DFT results

CdGa2S4 in Fd-3m, no. 227, +2.4% uniaxial strain along [001]; MACE-MPA-0+D3(BJ) (machine-learned potential); volume per atom 20 Å^3/atom; vs measured: unstrained CdGa2S4 (I-4): volume = 22.37 Å³/atom (diffraction)